{"formula": "trigonal ScGe2InTe5", "sg": "P3m1, #156", "case": "(0001) plane strained biaxially by +1%", "xc": "rVV10", "V/N [Å3/atom]": 30.7}
{"formula": "orthorhombic GaAl2N3", "sg": "C222, #21", "case": "(100) plane strained biaxially by +1%", "xc": "DFT-PBEsol", "V/N [Å3/atom]": 10.9}
{"formula": "orthorhombic TiIrO4", "sg": "Cmmm, #65", "case": "[010]–[100] shear strain: +1.8%", "xc": "MACE-MPA-0 (machine-learned potential)", "energy relative to the unstrained structure [meV/atom]": 0.336, "shear stress [GPa]": 0.532}
{"formula": "monoclinic PtNiGeSi", "sg": "P2_1/m, #11", "case": "(100) plane strained biaxially by -1.5%", "xc": "DFT-PBEsol", "calculated bandgap energy [eV]": 0.00}
{"formula": "cubic germanium selenide", "case": "P = 2 GPa", "xc": "DFT-PBEsol", "V/N [Å3/atom]": 20.8, "expt.": "GeSe (Pnma) at ambient pressure: volume 22.91 Å³/atom (diffraction)"}
{"formula": "rhombohedral Ge2SSe", "sg": "R-3m, #166", "xc": "PET-OMAD-S (machine-learned potential)", "formation energy [eV/atom]": -0.26}
{"formula": "trigonal InAl2Sb3", "sg": "P3m1, #156", "xc": "MACE-MPA-0 (machine-learned potential)", "compression modulus [GPa]": 46}
{"formula": "Ti2Pt2GeSi", "sg": "Pmn21", "case": "+1% uniaxial strain along [010]", "xc": "DFT (LDA)", "remark": "doubtful: the average over energy may be far from the value at the Fermi level itself, and can even change the other way", "mean density of states in a window of roughly ±0.4 eV centred on E_F [states/eV per atom]": 0.462}
{"formula": "Sr2MnO4", "sg": "I4/mmm", "xc": "PET-OMat-S (machine-learned potential)", "V/N [Å3/atom]": 13.4, "expt.": "volume 12.80 Å³/atom (diffraction)"}
{"formula": "orthorhombic Ti2SiGe", "sg": "Pmmm, #47", "case": "(001) plane strained biaxially by +1.5%", "xc": "MS2", "mean density of states in a window of roughly ±0.2 eV centred on E_F [states/eV per atom]": 0.523}
{"formula": "trigonal CdZn3O4", "sg": "P3m1, #156", "case": "+4.5% [0001] uniaxial strain, lateral dimensions fixed", "xc": "PET-OMAD-S+D3(BJ) (machine-learned potential)", "lowest Γ-point phonon frequency excluding acoustic modes (imaginary reported as negative) [cm⁻¹]": 49.92}
{"formula": "monoclinic Pb3CoRhO6", "sg": "C2/c, #15", "xc": "DFT-r2SCAN", "total magnetic moment per atom [μB per atom]": 0.36}
{"formula": "orthorhombic Pt5Al3", "sg": "Pbam, #55", "case": "(001) plane strained biaxially by +1.2%", "xc": "DFT-PBEsol", "longest center-to-vertex distance in the Pt coordination polyhedron [Å]": 3.299, "ε_⊥ (normal to the (001) plane) [%]": -1.370}
{"formula": "orthorhombic Na2CuP", "sg": "Cmcm, #63", "case": "+2.4% [100] uniaxial strain, lateral dimensions fixed", "xc": "PET-MAD-S 1.6 (machine-learned potential)", "energy relative to the unstrained structure [meV/atom]": 2.649, "uniaxial stress σ (positive in tension) [GPa]": 1.747}
{"formula": "rhombohedral silver indium selenide", "sg": "R-3m, #166", "xc": "DFT-PBE", "remark": "doubtful: it includes the strain energy of another functional's geometry", "formation energy [eV/atom]": -0.31, "expt.": "AgInSe2 (I-42d): formation enthalpy -241.8 kJ/mol"}
{"formula": "tetragonal GaAlP2", "sg": "P-4m2, #115", "xc": "rVV10", "elastic stiffness coefficient c33 [GPa]": 123.5, "elastic stiffness coefficient c44 [GPa]": 62.50}